monoclinic iron(II) oxide (FeO) (C2/m, No. 12) by r2SCAN meta-GGA → bulk modulus B 166 GPa; vs experimental value: FeO (NaCl type, Fm-3m): bulk modulus = 146 GPa (298 K, nonstoichiometric FexO, independent of x; isothermal, with pressure derivative 4, hydrostatic X-ray compression)
orthorhombic Li$_{2}$Si (Pnma, No. 62) by r2SCAN meta-GGA → enthalpy of formation -0.23 eV/atom
hexagonal RhIrB$_{2}$ (P$\bar{6}$m2, No. 187) by r²SCAN, quasi-harmonic to first order → r²SCAN orientation-averaged coefficient of linear thermal expansion at 300 K 7.8 ppm/K, linear thermal expansivity α averaged from 300 K to 1000 K using the r2SCAN meta-GGA 9.0 ppm/K, Grüneisen γ (300 K, r²SCAN) 2.14, (∂P/∂T)_V at 300 K (r2SCAN) 6.92 MPa/K
trigonal calcium metatantalate (CaTa$_{2}$O$_{6}$) (P$\bar{3}$1m, No. 162) by r2SCAN meta-GGA → volume per atom 13.3 Å³ per atom; vs experimental value: CaTa2O6 (Pnma): volume = 12.41 Å³/atom (diffraction)
rhombohedral molybdenum trioxide (MoO$_{3}$) (R3, No. 146), gap: G0W0 by the Bethe-Salpeter equation (on r²SCAN's bands) → Bethe-Salpeter binding energy E$_{b}$ of the first singlet exciton 0.981 eV, first bright exciton energy above S$_{1}$ 246 meV, E(first non-dark singlet) − E(S$_{1}$) 0.000 meV, energy of the lowest singlet exciton relative to the lowest triplet 301.4 meV
cubic ThOs$_{4}$Sb$_{12}$ (Im$\bar{3}$, No. 204) by HSE06 hybrid DFT → theoretical band gap E$_{g}$ 0.75 eV
NaYMg₂Cd₄Te₈ (P3̄m1) by r2SCAN meta-GGA → magnetic moment 0.00 Bohr magnetons per atom
orthorhombic Cu$_{2}$SCl (Pmn2$_{1}$, No. 31) by r2SCAN meta-GGA → shear modulus G 14 GPa, Young's modulus E 38 GPa